## Br3 F1 [Cmc2$_{1}$, No. 36]
sX-LDA results
computed band gap: 2.48 eV

## Cd2 F6 Mg1 [P$\bar{3}$1m, No. 162]
PET-MAD-S 1.6+D3(BJ) (machine-learned potential) results
bulk modulus: 91 GPa

## ordered Sn$_{0.25}$Ge$_{0.5}$Si$_{0.25}$S$_{2}$ [P$\bar{4}$, No. 81]
DFT (PBEsol) results
elastic constant C33: 39.85 GPa
elastic constant C44: 22.52 GPa
Poisson's ratio (Hill average): 0.232
longitudinal speed of sound in a polycrystal: 3.463 km/s
transverse speed of sound in a polycrystal: 2.047 km/s
elastic Debye temperature: 233.9 K

## Ag1 Cs1 Te1 [P$\bar{6}$m2, No. 187]
r2SCAN meta-GGA results
energy of formation: -0.79 eV per atom

## Mo1 Pt5 [P$\bar{6}$2m, No. 189]
HSE06 hybrid DFT results
computed band gap: 0.00 eV

## ordered Fe$_{2}$Ga$_{2}$Si$_{0.5}$Ge$_{0.5}$ [C2/m, No. 12]
DFT (PBEsol) results
remark: not the ground state
net moment: 0.47 μB per atom

## H1 Na1 [R3m, No. 160]
DFT-LDA results
volume: 13.1 Å³ per atom
measured: H1 Na1 (Fm-3m): volume = 14.53 Å³/atom (diffraction)

## Ga1 Mg3 N1 [Pm$\bar{3}$m, No. 221]
r2SCAN+rVV10 results
energy of formation: -0.47 eV per atom

## ordered CaCuSb$_{0.25}$As$_{0.75}$ [I4mm, No. 107]
HSE06 hybrid DFT results
volume: 20.6 Å³ per atom

## Sc2Au3Zn [P-3m1]
r2SCAN meta-GGA results
density of states within about 0.2 eV of the Fermi level: 0.548 states/eV per atom
Drude plasma energy (mean over directions): 5.613 eV
Drude plasma energy (in the basal plane): 5.510 eV
Drude plasma energy (along c): 5.813 eV
resistivity times mean free path, ρλ (mean over directions): 10.26 10⁻¹⁶ Ω m²
resistivity times mean free path, ρλ (in the basal plane): 10.49 10⁻¹⁶ Ω m²

## ordered CsCuClI$_{0.5}$Br$_{0.5}$ [Amm2, No. 38], uniaxial [001] strain of +3%
PET-MAD-S 1.6 (machine-learned potential) results
remark: without LO-TO splitting
top optical phonon: 244 cm⁻¹

## SiTe2 [I-42d]
DFT (PBEsol) results
remark: without LO-TO splitting
top optical phonon: 374 cm⁻¹